Simulation summary

Task: estimate the SCAN result for cubic magnesium germanide (biaxially strained by +1% in the (111) plane).
Answer: volume 22 A^3/atom

As measured, LuNi2 (Fd-3m) has a volume of 14.81 Å³/atom (diffraction).
Q: What does PBEsol give for LuNi2 Laves phase (Fd-3m)?
A: The volume is 14 A^3/atom.